| compound | symmetry | system | experimental value | functional | remark | result |
|---|---|---|---|---|---|---|
| GeS<sub>2</sub>Sb<sub>2</sub>Te<sub>2</sub> | R3m | - | - | optB88-vdW | - | shear modulus (Hill average) 21.00 GPa; Young's modulus (Hill average) 52.49 GPa; elastic constant C11 83.46 GPa; elastic constant C12 25.46 GPa; elastic constant C13 22.83 GPa; elastic constant C33 35.07 GPa |
| Ca2ZnPAs | Cmc21 | - | - | r2SCAN | - | volume 22.9 Å³/atom |
| alpha-Li<sub>2</sub>O | - | - | highest zone-centre phonon = 520 cm⁻¹ (antifluorite, powder, Raman spectroscopy) | r2SCAN | without LO-TO splitting | highest zone-center phonon frequency 546 cm-1 |
| hexagonal BN | - | at 2 GPa | BN (hexagonal, P63/mmc) at ambient pressure: band gap = 5.9 eV (direct) | r2SCAN0 | - | calculated band gap 6.59 eV |
| TiVNb2N2 | Imm2 | - | - | r2SCAN | - | volume 12.8 Å³/atom |
| CaHfO<sub>3</sub> | R3c | - | - | PBEsol | - | lattice constant a 5.606 Å; lattice constant c 14.19 Å; density 6.877 g/cm³; mean distance to the nearest neighbour 2.094 Å |
| Cd<sub>3</sub>Mg<sub>2</sub>SeTe<sub>4</sub> | I-4m2 | at 4 GPa | - | r2SCAN | - | lattice constant a 4.470 Å; lattice constant c 30.43 Å; density 5.327 g/cm³; mean distance to the nearest neighbour 2.685 Å; shortest distance from Se to its first shell of neighbours 2.548 Å; longest distance from Se to its first shell of neighbours 2.548 Å |
| PtRhRuW | Pmmm | - | - | PBEsol | - | volume 14.2 Å³/atom |
| cubic AlP | - | - | smallest direct gap = 3.6 eV (298 K, at zone centre) | HSE06 | - | calculated smallest direct gap 4.154 eV |
| NiRu<sub>5</sub> | P-6m2 | at 20 GPa | - | PET-OMat-S (machine-learned potential) | - | lowest optical phonon at the zone centre (negative if imaginary) 89.61 cm⁻¹ |
| Hg<sub>3</sub>MgO<sub>4</sub> | I4/mmm | - | - | MACE-MPA-0 (machine-learned potential) | - | lowest optical phonon at the zone centre (negative if imaginary) 43.89 cm⁻¹ |
| Ag<sub>4</sub>InSr | F-43m | - | - | PBEsol | - | phonon-limited resistivity at 300 K 19.6 μΩ cm |